mBJ predicts that CaCdC2O6 (R-3) has a computed band gap of 6.38 eV.

PBEsol gives Si5GeN8 (Pm) (+2.4% uniaxial strain along [010]) a computed band gap of 3.55 eV.

PBE predicts that TlLuTe2 (R-3m) has a computed band gap of 0.66 eV.

HSE06@PBE gives Y3AlO6 (R3) a computed band gap of 6.42 eV.

PBEsol gives Cs (Im-3m) (+1.5% biaxial strain in the (111) plane) a computed band gap of 0.00 eV. Experimentally, unstrained Cs (bcc, Im-3m) has a band gap of 0 eV (a metal, no gap).

AM05 predicts that InAl3N4 (P3m1) has a computed band gap of 1.35 eV.

PBEsol gives PtNi3Al4 (R3) (at 3 GPa) a computed band gap of 0.00 eV.

PBEsol gives In6PAs5 (Pm) (+3% shear strain between [001] and [100]) a computed band gap of 0.00 eV.

TPSS predicts that MgZn2O3 (P3m1) has a computed band gap of 1.31 eV. Experimentally, MgZn2O3 (alloy, P63mc) has a band gap of 3.99 eV (film, optical transmission).

PBEsol gives hexagonal HfRuP a computed band gap of 0.00 eV. In experiments on it, the band gap is 0 eV (a metal, no gap).

rev-vdW-DF2 gives HfZrCN (P2/m) a computed band gap of 0.00 eV.

PBEsol predicts that Ag11CuSn4 (Amm2) has a computed band gap of 0.00 eV.